| compound | symmetry | system | theory | remark | result | measured |
|---|---|---|---|---|---|---|
| In4AlPBi4 | Imm2 | on the lattice of In4AlPSb4 | r2SCAN | - | calculated band-gap energy 0.0 eV | - |
| hexagonal CCo<sub>2</sub>Sc | P6<sub>2</sub>22 | at 10 GPa | SCAN | - | DOS within ~0.4 eV of E<sub>F</sub> 0.765 states/eV per atom | - |
| tetragonal BePb<sub>3</sub>S<sub>4</sub> | I-42m | - | B3LYP | - | calculated band-gap energy 1.3 eV | - |
| tetragonal MnRbSb | P4/nmm | - | HSE06 | - | calculated band-gap energy 1.6 eV | - |
| hexagonal AsC<sub>2</sub>Mn<sub>4</sub>Ni | P-6m2 | +1.6% biaxial strain in the (11-20) plane | r2SCAN | - | calculated band-gap energy 0.0 eV | - |
| trigonal H<sub>3</sub>Np | P-3m1 | +1.2% biaxial strain in the (0001) plane | PBEsol | - | a-axis length 3.656 Å; c-axis length 6.471 Å; calculated density 10.65 g/cm3; mean nearest-neighbour distance 2.060 Å; shortest bond length from H to its first coordination sphere 1.990 Å; largest H–ligand distance in the first coordination shell 2.458 Å | unstrained H3Np (P-3c1): density = 9.64 g/cm³ (298 K) |
| tetragonal AgAu<sub>2</sub>Sn | P4/mmm | - | HSE12s | - | calculated band-gap energy 0.0 eV | - |
| trigonal Al<sub>2</sub>C<sub>2</sub>MoNb<sub>3</sub> | P3m1 | - | HSE12s | without LO-TO splitting | top zone-centre optical mode 672 1/cm | - |
| orthorhombic AuKSe | Cmcm | - | HSE06 | - | a-axis length 6.576 Å; length of lattice vector b 8.129 Å; c-axis length 7.078 Å; calculated density 5.531 g/cm3; mean nearest-neighbour distance 2.733 Å | a = 6.494, b = 8.107, c = 6.672 Å (diffraction, on the paper's own axes) |
| cubic HgSe | I-43m | - | PBEsol | doubtful: two programs disagree under PBEsol | imaginary part of the refractive index at 589 nm 0.984 | - |
| C3H5N3O4 | Cc | at 3 GPa | r2SCAN+D3(BJ) | without LO-TO splitting | top zone-centre optical mode 3363 1/cm | C3H5N3O4 (Cc) at ambient pressure: highest zone-centre phonon = 3142 cm⁻¹ (infrared) |
| AuPt2CoGe2 | P-6m2 | - | LDA | - | DOS within ~0.2 eV of E<sub>F</sub> 0.622 states/eV per atom | - |
| monoclinic C<sub>4</sub>H<sub>8</sub>N<sub>2</sub>O<sub>4</sub> | C2/m | - | vdW-DF | - | calculated smallest valence-to-conduction band gap at the same k-point 2.922 eV | - |
| tetragonal AsBa<sub>4</sub>BrTe<sub>2</sub> | I4/mmm | - | r2SCAN | - | bulk modulus 29 GPa | - |
| hexagonal GaInS<sub>3</sub> | P6<sub>1</sub> | -4.5% uniaxial strain along [0001], other dimensions held | HSE06 | - | mean nearest-neighbour distance 2.306 Å; shortest bond length from Ga to its first coordination sphere 2.251 Å; largest Ga–ligand distance in the first coordination shell 2.293 Å | - |
| cubic IrLiNbTl | F-43m | on the lattice of LiNbIrAl | PET-OMAD-S (machine-learned potential) | - | Hill-averaged shear modulus G<sub>H</sub> 63.47 GPa; aggregate Young's modulus Y (VRH) 175.9 GPa; elastic stiffness c11 292.4 GPa; elastic stiffness c12 237.2 GPa; elastic stiffness c44 109.8 GPa; VRH Poisson's ratio 0.385 | - |